First-principles data

Crystal; Space group; Case; expt.; Theory; Remark; Result
trigonal Ca2CdO3; P-3m1, trigonal; -; -; PBEsol on HSE06 bands+SOC; -; "300 K electron mobility averaged over x, y and z 131.1 cm² V⁻¹ s⁻¹; in-plane (basal) electron mobility at 300 K 131.6 cm² V⁻¹ s⁻¹; electron mobility parallel to c at 300 K 130.1 cm² V⁻¹ s⁻¹"
rhombohedral CsNa2Sb; R3m, rhombohedral; -; -; PBEsol on HSE06 bands+SOC; -; "300 K electron mobility averaged over x, y and z 326.0 cm² V⁻¹ s⁻¹; in-plane (basal) electron mobility at 300 K 339.8 cm² V⁻¹ s⁻¹; electron mobility parallel to c at 300 K 298.4 cm² V⁻¹ s⁻¹; hole mobility μh at 300 K (averaged over directions) 29.78 cm² V⁻¹ s⁻¹; basal-plane μp at 300 K 41.99 cm² V⁻¹ s⁻¹; μh,c (300 K) 5.351 cm² V⁻¹ s⁻¹"
tetragonal SiS2; I-42d; +1.5% uniaxial strain along [110]; -; PBEsol on HSE06 bands+SOC; -; "300 K electron mobility averaged over x, y and z 123.2 cm² V⁻¹ s⁻¹; electron mobility parallel to the applied stress at 300 K 109.8 cm² V⁻¹ s⁻¹; average μe perpendicular to the stress direction at T = 300 K 129.8 cm² V⁻¹ s⁻¹; hole mobility μh at 300 K (averaged over directions) 22.54 cm² V⁻¹ s⁻¹; longitudinal hole mobility μh (along the stress, T = 300 K) 22.16 cm² V⁻¹ s⁻¹; average hole mobility perpendicular to the stress at 300 K 22.73 cm² V⁻¹ s⁻¹"
ZrOSe; P4/nmm; -; -; PBEsol on HSE06 bands+SOC; -; "300 K electron mobility averaged over x, y and z 203.7 cm² V⁻¹ s⁻¹; in-plane (basal) electron mobility at 300 K 237.7 cm² V⁻¹ s⁻¹; electron mobility parallel to c at 300 K 135.7 cm² V⁻¹ s⁻¹; hole mobility μh at 300 K (averaged over directions) 174.8 cm² V⁻¹ s⁻¹; basal-plane μp at 300 K 210.4 cm² V⁻¹ s⁻¹; μh,c (300 K) 103.6 cm² V⁻¹ s⁻¹"
cubic ZnTe; F-43m, cubic; -; electron mobility = 340 cm²/(V s) (298 K), hole mobility = 100 cm²/(V s) (zinc blende, approximate); PBEsol on HSE06 bands+SOC; -; "300 K electron mobility averaged over x, y and z 1233 cm² V⁻¹ s⁻¹; hole mobility μh at 300 K (averaged over directions) 143.3 cm² V⁻¹ s⁻¹"
tetragonal GaAlN2; P4/mmm, tetragonal; at 6 GPa; Al0.5Ga0.5N (alloy, P63mc): electron mobility = 33.6 cm²/(V s) (film, doped, 1.4e+18 carriers per cm³, 295 K, Hall mobility, van der Pauw Hall effect); PBEsol on HSE06 bands+SOC; -; "300 K electron mobility averaged over x, y and z 1083 cm² V⁻¹ s⁻¹; in-plane (basal) electron mobility at 300 K 993.3 cm² V⁻¹ s⁻¹; electron mobility parallel to c at 300 K 1264 cm² V⁻¹ s⁻¹"
tetragonal YInAl2N4; I-4, tetragonal; (001) plane strained biaxially by +3%; -; PBEsol on HSE06 bands+SOC; -; "300 K electron mobility averaged over x, y and z 464.8 cm² V⁻¹ s⁻¹; average electron mobility in the strained plane at 300 K 507.1 cm² V⁻¹ s⁻¹; μe at 300 K (⊥ strained plane) 380.2 cm² V⁻¹ s⁻¹"
orthorhombic SnGeO4; Cmmm, orthorhombic; -; -; PBEsol on HSE06 bands+SOC; -; "300 K electron mobility averaged over x, y and z 409.3 cm² V⁻¹ s⁻¹; average electron mobility in the strained plane at 300 K 362.1 cm² V⁻¹ s⁻¹; μe at 300 K (⊥ strained plane) 503.7 cm² V⁻¹ s⁻¹"
zinc-blende CdS; -; +1% [001] uniaxial strain; "unstrained CdS (sphalerite, F-43m): electron mobility = 20 cm²/(V s); unstrained CdS (wurtzite, P63mc): hole mobility = 50 cm²/(V s) (300 K)"; PBEsol on HSE06 bands+SOC; -; "300 K electron mobility averaged over x, y and z 413.7 cm² V⁻¹ s⁻¹; electron mobility parallel to the applied stress at 300 K 415.4 cm² V⁻¹ s⁻¹; average μe perpendicular to the stress direction at T = 300 K 412.8 cm² V⁻¹ s⁻¹; hole mobility μh at 300 K (averaged over directions) 31.06 cm² V⁻¹ s⁻¹; longitudinal hole mobility μh (along the stress, T = 300 K) 29.33 cm² V⁻¹ s⁻¹; average hole mobility perpendicular to the stress at 300 K 31.93 cm² V⁻¹ s⁻¹"
hexagonal CaS; P63/mmc, hexagonal; +1% [11-20] uniaxial strain; -; PBEsol on HSE06 bands+SOC; -; "300 K electron mobility averaged over x, y and z 50.44 cm² V⁻¹ s⁻¹; electron mobility parallel to the applied stress at 300 K 64.69 cm² V⁻¹ s⁻¹; average μe perpendicular to the stress direction at T = 300 K 43.32 cm² V⁻¹ s⁻¹"
α-NaFeO2-type SrHfN2; -; (0001) plane strained biaxially by -2%; -; PBEsol on HSE06 bands+SOC; -; "300 K electron mobility averaged over x, y and z 438.6 cm² V⁻¹ s⁻¹; average electron mobility in the strained plane at 300 K 449.3 cm² V⁻¹ s⁻¹; μe at 300 K (⊥ strained plane) 417.2 cm² V⁻¹ s⁻¹; hole mobility μh at 300 K (averaged over directions) 186.8 cm² V⁻¹ s⁻¹; 300 K average hole mobility in the plane of the applied strain 231.1 cm² V⁻¹ s⁻¹; out-of-plane hole mobility at 300 K (normal to the strain plane) 98.24 cm² V⁻¹ s⁻¹"
orthorhombic Ga2NP; Pmc21, orthorhombic; -; -; PBEsol on HSE06 bands+SOC; -; 300 K electron mobility averaged over x, y and z 1536 cm² V⁻¹ s⁻¹
tetragonal B2PAs; P-4m2, tetragonal; -; -; PBEsol on HSE06 bands+SOC; doubtful; "300 K electron mobility averaged over x, y and z 865.5 cm² V⁻¹ s⁻¹; in-plane (basal) electron mobility at 300 K 794.8 cm² V⁻¹ s⁻¹; electron mobility parallel to the applied stress at 300 K 794.8 cm² V⁻¹ s⁻¹; average μe perpendicular to the stress direction at T = 300 K 900.8 cm² V⁻¹ s⁻¹; hole mobility μh at 300 K (averaged over directions) 2402 cm² V⁻¹ s⁻¹; basal-plane μp at 300 K 2301 cm² V⁻¹ s⁻¹"
tetragonal NaSr2SbO; P4/mmm, tetragonal; -; -; PBEsol on HSE06 bands+SOC; -; "300 K electron mobility averaged over x, y and z 192.4 cm² V⁻¹ s⁻¹; in-plane (basal) electron mobility at 300 K 150.8 cm² V⁻¹ s⁻¹; electron mobility parallel to c at 300 K 275.7 cm² V⁻¹ s⁻¹; hole mobility μh at 300 K (averaged over directions) 172.9 cm² V⁻¹ s⁻¹; basal-plane μp at 300 K 92.55 cm² V⁻¹ s⁻¹; μh,c (300 K) 333.7 cm² V⁻¹ s⁻¹"
cadmoselite (CdSe); -; (11-20) plane strained biaxially by -0.5%; unstrained CdSe (P63mc): electron mobility = 650 cm²/(V s) (295 K), hole mobility = 50 cm²/(V s) (300 K); PBEsol on HSE06 bands+SOC; -; "300 K electron mobility averaged over x, y and z 731.9 cm² V⁻¹ s⁻¹; average electron mobility in the strained plane at 300 K 731.6 cm² V⁻¹ s⁻¹; μe at 300 K (⊥ strained plane) 732.4 cm² V⁻¹ s⁻¹; hole mobility μh at 300 K (averaged over directions) 40.32 cm² V⁻¹ s⁻¹; 300 K average hole mobility in the plane of the applied strain 42.46 cm² V⁻¹ s⁻¹; out-of-plane hole mobility at 300 K (normal to the strain plane) 36.03 cm² V⁻¹ s⁻¹"
tetragonal InAl2NP2; I-4m2, tetragonal; -1.5% [001] uniaxial strain; -; PBEsol on HSE06 bands+SOC; -; "300 K electron mobility averaged over x, y and z 1646 cm² V⁻¹ s⁻¹; electron mobility parallel to the applied stress at 300 K 2192 cm² V⁻¹ s⁻¹; average μe perpendicular to the stress direction at T = 300 K 1373 cm² V⁻¹ s⁻¹; hole mobility μh at 300 K (averaged over directions) 140.5 cm² V⁻¹ s⁻¹; longitudinal hole mobility μh (along the stress, T = 300 K) 85.41 cm² V⁻¹ s⁻¹; average hole mobility perpendicular to the stress at 300 K 168.1 cm² V⁻¹ s⁻¹"
cubic NbOsP; F-43m, cubic; -; -; PBEsol on HSE06 bands+SOC; -; "300 K electron mobility averaged over x, y and z 616.3 cm² V⁻¹ s⁻¹; hole mobility μh at 300 K (averaged over directions) 180.9 cm² V⁻¹ s⁻¹"
trigonal CaMg2N2; P-3m1, trigonal; -1.5% [0001] uniaxial strain; -; PBEsol on HSE06 bands+SOC; -; "300 K electron mobility averaged over x, y and z 372.4 cm² V⁻¹ s⁻¹; electron mobility parallel to the applied stress at 300 K 431.1 cm² V⁻¹ s⁻¹; average μe perpendicular to the stress direction at T = 300 K 343.1 cm² V⁻¹ s⁻¹; hole mobility μh at 300 K (averaged over directions) 42.72 cm² V⁻¹ s⁻¹; longitudinal hole mobility μh (along the stress, T = 300 K) 89.23 cm² V⁻¹ s⁻¹; average hole mobility perpendicular to the stress at 300 K 19.47 cm² V⁻¹ s⁻¹"
tetragonal Zr2N2O; I4/mmm, tetragonal; (001) plane strained biaxially by -0.8%; -; PBEsol on HSE06 bands+SOC; -; "300 K electron mobility averaged over x, y and z 189.9 cm² V⁻¹ s⁻¹; average electron mobility in the strained plane at 300 K 283.9 cm² V⁻¹ s⁻¹; μe at 300 K (⊥ strained plane) 1.938 cm² V⁻¹ s⁻¹; hole mobility μh at 300 K (averaged over directions) 71.37 cm² V⁻¹ s⁻¹; 300 K average hole mobility in the plane of the applied strain 106.3 cm² V⁻¹ s⁻¹; out-of-plane hole mobility at 300 K (normal to the strain plane) 1.413 cm² V⁻¹ s⁻¹"
Cd3ZnSe4; P-43m; -; -; PBEsol on HSE06 bands+SOC; -; "300 K electron mobility averaged over x, y and z 764.0 cm² V⁻¹ s⁻¹; hole mobility μh at 300 K (averaged over directions) 42.67 cm² V⁻¹ s⁻¹"
trigonal Ga2AlSb3; P3m1, trigonal; -; -; PBEsol on HSE06 bands+SOC; -; "300 K electron mobility averaged over x, y and z 19670 cm² V⁻¹ s⁻¹; in-plane (basal) electron mobility at 300 K 20480 cm² V⁻¹ s⁻¹; electron mobility parallel to c at 300 K 18050 cm² V⁻¹ s⁻¹"
trigonal TiSi3C4; P3m1, trigonal; -; -; PBEsol on HSE06 bands+SOC; -; "300 K electron mobility averaged over x, y and z 131.1 cm² V⁻¹ s⁻¹; in-plane (basal) electron mobility at 300 K 196.4 cm² V⁻¹ s⁻¹; electron mobility parallel to c at 300 K 0.528 cm² V⁻¹ s⁻¹; hole mobility μh at 300 K (averaged over directions) 79.81 cm² V⁻¹ s⁻¹; basal-plane μp at 300 K 110.6 cm² V⁻¹ s⁻¹; μh,c (300 K) 18.22 cm² V⁻¹ s⁻¹"
trigonal WSSe; P-3m1, trigonal; (0001) plane strained biaxially by -1.6%; -; PBEsol on HSE06 bands+SOC; -; "300 K electron mobility averaged over x, y and z 254.2 cm² V⁻¹ s⁻¹; average electron mobility in the strained plane at 300 K 248.0 cm² V⁻¹ s⁻¹; μe at 300 K (⊥ strained plane) 266.4 cm² V⁻¹ s⁻¹; hole mobility μh at 300 K (averaged over directions) 232.2 cm² V⁻¹ s⁻¹; 300 K average hole mobility in the plane of the applied strain 272.3 cm² V⁻¹ s⁻¹"
trigonal ZnSiN2; P3m1, trigonal; +0.75% [11-20] uniaxial strain; -; PBEsol on HSE06 bands+SOC; -; "300 K electron mobility averaged over x, y and z 492.7 cm² V⁻¹ s⁻¹; electron mobility parallel to the applied stress at 300 K 550.2 cm² V⁻¹ s⁻¹; average μe perpendicular to the stress direction at T = 300 K 463.9 cm² V⁻¹ s⁻¹; hole mobility μh at 300 K (averaged over directions) 36.45 cm² V⁻¹ s⁻¹; longitudinal hole mobility μh (along the stress, T = 300 K) 32.81 cm² V⁻¹ s⁻¹; average hole mobility perpendicular to the stress at 300 K 38.27 cm² V⁻¹ s⁻¹"
monoclinic YScAl2N4; C2/m, monoclinic; -; -; PBEsol on HSE06 bands+SOC; doubtful; "300 K electron mobility averaged over x, y and z 342.8 cm² V⁻¹ s⁻¹; average electron mobility in the strained plane at 300 K 364.2 cm² V⁻¹ s⁻¹; μe at 300 K (⊥ strained plane) 299.9 cm² V⁻¹ s⁻¹; hole mobility μh at 300 K (averaged over directions) 232.2 cm² V⁻¹ s⁻¹; 300 K average hole mobility in the plane of the applied strain 265.6 cm² V⁻¹ s⁻¹; out-of-plane hole mobility at 300 K (normal to the strain plane) 165.4 cm² V⁻¹ s⁻¹"
SrMgSeTe; R3m; -; -; PBEsol on HSE06 bands+SOC; -; "300 K electron mobility averaged over x, y and z 189.4 cm² V⁻¹ s⁻¹; in-plane (basal) electron mobility at 300 K 180.0 cm² V⁻¹ s⁻¹; electron mobility parallel to c at 300 K 208.1 cm² V⁻¹ s⁻¹; hole mobility μh at 300 K (averaged over directions) 30.61 cm² V⁻¹ s⁻¹; basal-plane μp at 300 K 40.83 cm² V⁻¹ s⁻¹; μh,c (300 K) 10.18 cm² V⁻¹ s⁻¹"
LiNbIrGa; F-43m; -; -; PBEsol on HSE06 bands+SOC; -; "300 K electron mobility averaged over x, y and z 417.6 cm² V⁻¹ s⁻¹; hole mobility μh at 300 K (averaged over directions) 541.1 cm² V⁻¹ s⁻¹"
tetragonal MgCdTe2; P-4m2, tetragonal; (001) plane strained biaxially by +2.4%; -; PBEsol on HSE06 bands+SOC; doubtful; "300 K electron mobility averaged over x, y and z 530.2 cm² V⁻¹ s⁻¹; average electron mobility in the strained plane at 300 K 543.4 cm² V⁻¹ s⁻¹; μe at 300 K (⊥ strained plane) 503.8 cm² V⁻¹ s⁻¹; hole mobility μh at 300 K (averaged over directions) 56.18 cm² V⁻¹ s⁻¹; 300 K average hole mobility in the plane of the applied strain 48.70 cm² V⁻¹ s⁻¹; out-of-plane hole mobility at 300 K (normal to the strain plane) 71.13 cm² V⁻¹ s⁻¹"
hexagonal SiC; P-6m2, hexagonal; -2% [0001] uniaxial strain; "unstrained SiC (4-layer polytype, P63mc): electron mobility = 900 cm²/(V s) (300 K, handbook's upper value for pure samples); unstrained SiC (phase not stated): hole mobility = 40 cm²/(V s) (single crystal, 300 K)"; PBEsol on HSE06 bands+SOC; -; "300 K electron mobility averaged over x, y and z 270.6 cm² V⁻¹ s⁻¹; electron mobility parallel to the applied stress at 300 K 99.86 cm² V⁻¹ s⁻¹; average μe perpendicular to the stress direction at T = 300 K 356.0 cm² V⁻¹ s⁻¹; hole mobility μh at 300 K (averaged over directions) 70.59 cm² V⁻¹ s⁻¹; longitudinal hole mobility μh (along the stress, T = 300 K) 35.89 cm² V⁻¹ s⁻¹; average hole mobility perpendicular to the stress at 300 K 87.94 cm² V⁻¹ s⁻¹"
tetragonal YSc2InN4; I4/mmm, tetragonal; -1% [110] uniaxial strain; -; PBEsol on HSE06 bands+SOC; -; "300 K electron mobility averaged over x, y and z 231.7 cm² V⁻¹ s⁻¹; electron mobility parallel to the applied stress at 300 K 325.0 cm² V⁻¹ s⁻¹; hole mobility μh at 300 K (averaged over directions) 95.30 cm² V⁻¹ s⁻¹; longitudinal hole mobility μh (along the stress, T = 300 K) 143.5 cm² V⁻¹ s⁻¹; average hole mobility perpendicular to the stress at 300 K 71.21 cm² V⁻¹ s⁻¹"
cubic TaIrSi; F-43m, cubic; -1.5% [111] uniaxial strain; -; PBEsol on HSE06 bands+SOC; -; "300 K electron mobility averaged over x, y and z 625.0 cm² V⁻¹ s⁻¹; electron mobility parallel to the applied stress at 300 K 618.9 cm² V⁻¹ s⁻¹; average μe perpendicular to the stress direction at T = 300 K 628.1 cm² V⁻¹ s⁻¹; hole mobility μh at 300 K (averaged over directions) 110.5 cm² V⁻¹ s⁻¹; longitudinal hole mobility μh (along the stress, T = 300 K) 113.0 cm² V⁻¹ s⁻¹; average hole mobility perpendicular to the stress at 300 K 109.2 cm² V⁻¹ s⁻¹"
cubic SrCaAuAs; F-43m, cubic; -; -; PBEsol on HSE06 bands+SOC; -; "300 K electron mobility averaged over x, y and z 317.7 cm² V⁻¹ s⁻¹; hole mobility μh at 300 K (averaged over directions) 501.7 cm² V⁻¹ s⁻¹"